First-principles data

When TiScSi [#129] is calculated with r2SCAN+SOC, the D(E) averaged from about 0.4 eV below to about 0.4 eV above EF is 0.805 states/eV per atom.
When YVCu2Te4 [P2/m] is calculated with PBEsol, the compression modulus is 50 GPa.
We ran SevenNet-0 (machine-learned potential) on GaCdSbTe [#160] and found that its compression modulus is 32 GPa.
We ran PBEsol on PbGe2Te3 [#8] and found that its modulus of rigidity (Hill average) is 19.19 GPa, its Young's modulus E in the Hill approximation is 49.59 GPa, its Poisson's ratio (Voigt–Reuss–Hill average) is 0.292, its longitudinal wave velocity of the polycrystalline aggregate is 3.040 km/s and its vt (polycrystal) is 1.648 km/s.
When V3Zn6Al2Ga [C2/m] (at 8 GPa) is calculated with HISS, the volume is 13 Å3/atom.
When Ti2Pd2Ni2InAl [P-4m2] is calculated with HSE06, the calculated Eg is 0.0 eV.
When ordered Mg0.5Cd0.5O [#160] is calculated with PET-MAD-S 1.6 (machine-learned potential), the lowest zone-center optical phonon frequency (negative if imaginary) is 88.39 cm-1, the lattice thermal conductivity (κxx + κyy + κzz)/3 at 300 K is 26.59 W/mK, the lattice contribution to the thermal conductivity normal to the c axis at 300 K is 31.68 W/mK, the c-axis lattice thermal conductivity at 300 K is 16.42 W/mK and the directionally averaged lattice thermal conductivity at 300 K without isotope scattering is 28.60 W/mK.
We ran HLE17 on ordered As2Se1.5Te1.5 [#8] (remark: doubtful) and found that its directional harmonic mean hole mass ⟨1/mh*⟩⁻¹ is 0.397 m0.
We ran GW (G0W0 from r2SCAN) on Pb2CdS3 [#71] and found that its calculated minimum direct band gap is 1.804 eV.
We ran HSE06 on BaSeBr [#71] (-1.5% axial strain in the [010] direction) and found that its calculated minimum direct band gap is 2.779 eV.
When SnCdPb2Te4 [#166] is calculated with HSE06, the calculated minimum direct band gap is 0.945 eV.
When TiBaP2O8 [#164] is calculated with PBEsol, the modulus of rigidity (Hill average) is 41.39 GPa, the Young's modulus E in the Hill approximation is 105.4 GPa, the C11 is 182.1 GPa, the C12 is 105.0 GPa and the C13 is 32.36 GPa.
We ran LC-ωPBE on SnSi2Ge3 [#8] (+2% (001) biaxial strain, out-of-plane dimension fixed) and found that its calculated Eg is 4.7 eV.
When SrP2O6 [#162] is calculated with SCAN+rVV10 (remark: doubtful), the directional harmonic mean hole mass ⟨1/mh*⟩⁻¹ is 5.888 m0.
We ran HSE06 on In3BNSb3 [#160] and found that its D(E) averaged from about 0.2 eV below to about 0.2 eV above EF is 0.205 states/eV per atom.
When GaAgCa2 [#123] is calculated with HSE06, the ΔEf is -0.3 eV per atom.
When ZnAsS [#31] is calculated with BEEF-vdW (remark: doubtful: it relaxed to a cell whose proportions differ from the given one's by over 8%), the ΔEf is -0.2 eV per atom.
When Sn2NiInPd [#156] (at the lattice parameters of PdAuNiSn2) is calculated with HSE06 (remark: without LO-TO splitting), the highest phonon wavenumber at q = 0 (without LO–TO splitting) is 188 cm-1.
When Pd9VTa2 [#164] is calculated with HSE06, the ΔEf is -0.5 eV per atom.
When Cu2LuLaO2Se2 [#99] ((100) plane strained biaxially by +1%) is calculated with r2SCAN, the lowest zone-center optical phonon frequency (negative if imaginary) is 42.55 cm-1, the mean high-frequency relative permittivity is 7.298 and the n∞ (orientational average) is 2.702.
We ran EAM (force field) on L10 CuAu (+2% axial strain in the [100] direction) (remark: without LO-TO splitting) and found that its highest phonon wavenumber at q = 0 (without LO–TO splitting) is 213 cm-1.
When NbKO3 [#99] is calculated with HSE06, the volume is 13 Å3/atom. Experiment gives NbKO3 (P4mm) a volume of 12.98 Å³/atom (diffraction).
When ordered Mg0.25Zn0.75O [#166] (under 2 GPa) is calculated with PET-OMat-S (machine-learned potential), the lattice thermal conductivity (κxx + κyy + κzz)/3 at 300 K is 4.660 W/mK, the lattice contribution to the thermal conductivity normal to the c axis at 300 K is 5.295 W/mK, the c-axis lattice thermal conductivity at 300 K is 3.390 W/mK and the directionally averaged lattice thermal conductivity at 300 K without isotope scattering is 4.714 W/mK.
When Rh2Fe2Ba2As3P [#5] is calculated with PBEsol, the volume is 19 Å3/atom.